Computed values

We ran GGA-PBEsol on NiAs-type PtSb in P63/mmc and found that its volume is 20.6 Å³ per atom. In the lab, PtSb (P63/mmc) shows a volume of 20.10 Å³/atom (diffraction). We ran GGA-PBEsol on MgPb2S2Se in I4/mmm, #139 and found that its volume is 24.0 Å³ per atom.